Computed values

* HfTiCr6C4N4 (space group P-1): HSEsol cell volume per atom 9 Å3/atom
* Mo1 S1 Se1 (space group Pnnm, orthorhombic): rev-vdW-DF2 cell volume per atom 19 Å3/atom
* C4 Ce2 F1 Li3 O12 (space group P6$_3$/mmc, hexagonal): SevenNet-0 (machine-learned potential) cell volume per atom 11 Å3/atom
* Be2 Mg1 N2 (space group P$\bar{3}$m1, trigonal): MACE-MPA-0 (machine-learned potential) cell volume per atom 8 Å3/atom; vs experiment: volume 7.70 Å³/atom (diffraction)